Computed values

When rock-salt lithium chloride in Fm-3m is calculated with HSE06, the a is 5.119 angstrom. As measured, it has a = 5.13 Å (cF8).

When alpha-calcium is calculated with r2SCANh, the C33 is 23.3 GPa, the C44 is 18.0 GPa and the C66 is 18.0 GPa. Experiment gives it a C44 of 16.3 GPa (inelastic neutron scattering).

When rhombohedral chromium(III) sulfate in R-3 is calculated with rVV10, the volume per atom is 12.6 Å³ per atom. Experiment gives it a volume of 12.30 Å³/atom (diffraction).

When tetragonal Pd2EuSi2 in I4/mmm is calculated with LDA, the enthalpy of formation is -0.93 eV per atom.